{"compound": "Cs2TeF6", "space_group": "P-3m1", "method": "PBE", "calculated least direct gap [eV]": 4.07}
{"compound": "MnH2 (manganese dihydride)", "space_group": "P41212, tetragonal", "method": "r2SCAN", "calculated least direct gap [eV]": 1.12}
{"compound": "RhPS", "space_group": "Pca21, orthorhombic", "method": "PBE", "calculated least direct gap [eV]": 1.72}
{"compound": "P2TeO7", "space_group": "P21, monoclinic", "method": "HSE06", "calculated least direct gap [eV]": 5.79}
{"compound": "BaZnSbF", "space_group": "P4/nmm, tetragonal", "method": "HSE06", "calculated least direct gap [eV]": 0.13}
{"compound": "ilmenite cadmium titanate", "expt.": "CdTiO3 (R-3): band gap = 3.98 eV (film, 125.07 nm, UV-Vis transmission)", "method": "HSE06", "calculated least direct gap [eV]": 4.76}
{"compound": "RbAuSe2", "space_group": "C2/m, monoclinic", "method": "HSE06", "calculated least direct gap [eV]": 1.75, "density [g/cm³]": 5.30, "energy above competing phases [meV/atom]": 36}
{"compound": "ZnHfO2F2", "space_group": "P2/c", "method": "HSE06", "calculated least direct gap [eV]": 6.07}